r2SCAN+U predicts that Na4FeO4 (space group C2/c, No. 15) has a volumetric mass density of 2.85 g/cm³. r²SCAN predicts that SbOF (space group Aem2, No. 39) has a computed smallest direct gap of 3.96 eV. HSE gives SrCaCu4S4 (space group P21/m, No. 11) a computed bandgap energy of 2.0 eV. When Na5P3O10 (C2/c) is measured, the volume is 13.08 Å³/atom (diffraction). r²SCAN predicts that Na5P3O10 (space group C2/c, No. 15) has an average volume per atom of 13 Å3/atom. r2SCAN+U predicts that kanonaite (MnAlSiO5) has an E_form of -2.9 eV/atom. r2SCAN+rVV10 predicts that Th3Ni3Sb4 (space group I-43d) has a volumetric mass density of 10.28 g/cm³, a signed distance to the hull of all other phases (positive above) of -190 meV/atom and an atomization energy per atom of 5.51 eV/atom. PBEsol+U+V (U and V by linear response) gives gamma-NaFeO2 (element: Fe) a PBEsol+U+V band gap of 3.13 eV. GGA-PBE predicts that Lu4O4SeS (space group P2/c) has a magnetization M of 0.0 Bohr magnetons per atom. GGA-PBE predicts that TiB12 (space group Fm-3m, No. 225) has a magnetization M of 0.0 Bohr magnetons per atom. HSE predicts that WOCl4 (space group I4, No. 79) has a computed smallest direct gap of 2.99 eV. r²SCAN predicts that Li3Cu (space group R-3m, No. 166) has a volumetric mass density of 2.30 g/cm³, an atomization energy per atom of 2.08 eV/atom and a density of states at the Fermi level of 0.338 per eV per atom. r2SCAN+rVV10 predicts that Zr2CCl2 (space group R-3m, No. 166) has a volumetric mass density of 4.88 g/cm³, an atomization energy per atom of 6.20 eV/atom and a density of states at the Fermi level of 0.152 per eV per atom. r2SCAN+rVV10 gives FrCaI3 (space group P63/mmc, No. 194) a volumetric mass density of 4.66 g/cm³ and a signed distance to the hull of all other phases (positive above) of 13 meV/atom. r²SCAN predicts that RbPt2Ge2 (space group I4/mmm, No. 139) has an E_form of -0.5 eV/atom. r2SCAN+rVV10 predicts that ordered Be3As0.5P1.5 (space group P42/nmc, No. 137) has a volumetric mass density of 2.72 g/cm³, a signed distance to the hull of all other phases (positive above) of 3 meV/atom and an atomization energy per atom of 3.99 eV/atom. r2SCAN+U gives Cs3FeO4 (space group Fmm2, No. 42) a maximum atomic magnetic moment μ_max of 2.32 Bohr magnetons, a saturation magnetisation μ_0M_s of 0.00 T and a magnetic energy difference ΔE = E_other − EFM (lowest-energy other order) of -1 meV per magnetic atom. r²SCAN predicts that SrSiN2 (space group I-42d, No. 122) has a magnetization M of 0.0 Bohr magnetons per atom. r2SCAN+D4 predicts that TaAsF8 (space group P21/m, No. 11) has an average volume per atom of 15 Å3/atom. GGA-PBE predicts that YO(OH) (space group Pmn21, No. 31) has a magnetization M of 0.0 Bohr magnetons per atom. r2SCAN+U gives Co5F14 (space group P-1) a volumetric mass density of 3.85 g/cm³. r²SCAN gives Ca2Pd2Zn (space group Immm) an E_form of -0.7 eV/atom. GGA-PBEsol predicts that Zr6CuSn (space group Fm-3m, No. 225) has a volumetric mass density of 7.44 g/cm³ and a density of states at the Fermi level of 0.71 per eV per atom. r²SCAN predicts that K2GeTeO6 (space group R3) has an average volume per atom of 14 Å3/atom. GGA-PBE gives LuCuSn (space group P63mc, No. 186) an E_form of -0.5 eV/atom.